Computed values

formula & space group & system & method & result & experimental value \\
\hline
GaAl$_3$Sb$_2$As$_2$ & Fmm2 & biaxially strained by -0.8% in the (001) plane & DFT (PBE) & lattice constant a 8.384 Å; cell length b 8.399 Å; lattice parameter c 12.07 Å; density ρ 4.252 g/cc; average nearest-neighbour interatomic distance 2.550 Å; d$_{min}$(As–first shell) 2.515 Å & - \\
Ti$_4$NbZr$_3$Si$_8$ & Pmm2 & biaxially strained by +2.4% in the (010) plane & DFT (PBE) & lattice constant a 3.828 Å; cell length b 7.442 Å; lattice parameter c 9.226 Å; density ρ 4.944 g/cc; average nearest-neighbour interatomic distance 2.646 Å; d$_{min}$(Ti–first shell) 2.595 Å & - \\
Hg3SSeTe & P3m1 & - & DFT (PBE) & lattice constant a 4.464 Å; lattice parameter c 10.95 Å; density ρ 7.383 g/cc; average nearest-neighbour interatomic distance 2.677 Å & - \\
skutterudite iridium triantimonide & - & under uniaxial strain of -1.6% in the [111] direction & r2SCAN meta-GGA & lattice constant a 9.305 Å; density ρ 9.194 g/cc; average nearest-neighbour interatomic distance 2.624 Å; d$_{min}$(Ir–first shell) 2.620 Å; first-shell Ir bond distance (max.) 2.635 Å; average lateral strain 0.435 % & unstrained IrSb3 (skutterudite, Im-3): a = 9.256 Å, density = 9.35 g/cm³ \\
IrPtGeSi & Pmn2$_1$ & under uniaxial strain of +2% in the [010] direction & DFT (PBEsol) & lattice constant a 3.571 Å; cell length b 5.611 Å; lattice parameter c 6.062 Å; density ρ 13.34 g/cc; average nearest-neighbour interatomic distance 2.439 Å; d$_{min}$(Pt–first shell) 2.462 Å & - \\
Ga$_2$Nb$_3$ & P4/mbm & - & DFT (PBE) & lattice constant a 6.946 Å; lattice parameter c 3.516 Å; density ρ 8.186 g/cc; average nearest-neighbour interatomic distance 2.593 Å & a = 6.922, c = 3.5 Å (diffraction) \\
MnRuSr$_3$O$_7$ & I4mm & - & PBE+U & lattice constant a 3.932 Å; lattice parameter c 20.48 Å & - \\
Zn10SSe8Te & Cm & -2% biaxial strain in the (001) plane & DFT (PBEsol) & lattice constant a 27.89 Å; cell length b 3.925 Å; lattice parameter c 8.134 Å; density ρ 5.443 g/cc; average nearest-neighbour interatomic distance 2.406 Å; d$_{min}$(Te–first shell) 2.543 Å & - \\
Fe$_2$BaGeO$_6$ & Cc & - & PBE+U & lattice constant a 10.90 Å; cell length b 9.451 Å; lattice parameter c 5.560 Å; lattice angle β of the conventional cell 108.2 ° & - \\
Sc2AlP3 & P-6m2 & at 5 GPa & DFT (PBEsol) & lattice constant a 3.589 Å; lattice parameter c 9.154 Å; density ρ 3.412 g/cc; average nearest-neighbour interatomic distance 2.560 Å; d$_{min}$(Sc–first shell) 2.585 Å; first-shell Sc bond distance (max.) 2.609 Å & - \\
AlScAs$_2$ & R-3m & - & DFT (PBE) & lattice constant a 3.805 Å; lattice parameter c 18.84 Å; density ρ 4.676 g/cc; average nearest-neighbour interatomic distance 2.671 Å & - \\
scandium aluminate (ScAlO$_3$) & R3c & biaxially strained by -1.6% in the (0001) plane & DFT-LDA & lattice constant a 4.945 Å; lattice parameter c 13.20 Å; density ρ 4.277 g/cc; average nearest-neighbour interatomic distance 1.881 Å; d$_{min}$(O–first shell) 1.846 Å; first-shell O bond distance (max.) 2.159 Å & unstrained ScAlO3 (perovskite, Pnma): density = 4.28 g/cm³ \\
Ni$_3$MnTb$_3$ & P2$_1$/m & - & DFT (PBE) & lattice constant a 4.081 Å; cell length b 13.10 Å; lattice parameter c 5.381 Å; lattice angle β of the conventional cell 112.0 ° & - \\
Mg$_2$GeSnO$_6$ & Cc & biaxially strained by +1% in the (100) plane & r2SCAN meta-GGA & lattice constant a 10.88 Å; cell length b 9.196 Å; lattice parameter c 5.605 Å; density ρ 4.335 g/cc; average nearest-neighbour interatomic distance 1.871 Å; d$_{min}$(Ge–first shell) 1.742 Å & - \\
MoTaS$_4$ & P-6m2 & biaxially strained by +2% in the (0001) plane & PBE+D3(BJ) & lattice constant a 3.292 Å; lattice parameter c 11.93 Å; density ρ 6.005 g/cc; average nearest-neighbour interatomic distance 2.449 Å; d$_{min}$(Ta–first shell) 2.466 Å; first-shell Ta bond distance (max.) 2.466 Å & - \\
SnNi$_2$MnS$_6$ & Cm & biaxially strained by -1.5% in the (001) plane & rev-vdW-DF2 & lattice constant a 6.105 Å; cell length b 10.43 Å; lattice parameter c 5.859 Å; density ρ 4.811 g/cc; average nearest-neighbour interatomic distance 2.201 Å; d$_{min}$(S–first shell) 2.068 Å & - \\